Simulation summary

vdW-DF2 predicts that Y₅Pb₃ in P6₃/mcm has a formation enthalpy of -0.48 eV/atom. Experiment gives it a formation enthalpy of -535.2 kJ/mol (direct isoperibol calorimetry).
r²SCAN+D4 gives NaBH4 in P42/nmc a formation enthalpy of -0.39 eV/atom. In experiments on NaBH4 (Fm-3m), the formation enthalpy is -43.82 kcal/mol (298 K).
PBE0 gives cubic SrF₂ in Fm3̄m a formation enthalpy of -4.10 eV/atom. When SrF2 (Fm-3m) is measured, the formation enthalpy is -289 kcal/mol (298 K).
PBE gives YGa in Cmcm a formation enthalpy of -0.67 eV/atom. Measurements on it find a formation enthalpy of -140 kJ/mol (powder, high-temperature direct synthesis calorimetry).
LAK gives pyrite-type SiP₂ a formation enthalpy of -0.04 eV/atom.
B3LYP predicts that PtTe in R-3m has a formation enthalpy of -0.40 eV/atom.
HSE06+D3 gives monazite-type SrSeO₄ a formation enthalpy of -1.83 eV/atom. As measured, it has a formation enthalpy of -1152.7 kJ/mol (single crystal, 298.15 K, derived via ionic enthalpies, possible systematic error, solution calorimetry and solubility).
OFR2 gives B19 TiPt in Pmma a formation enthalpy of -0.97 eV/atom.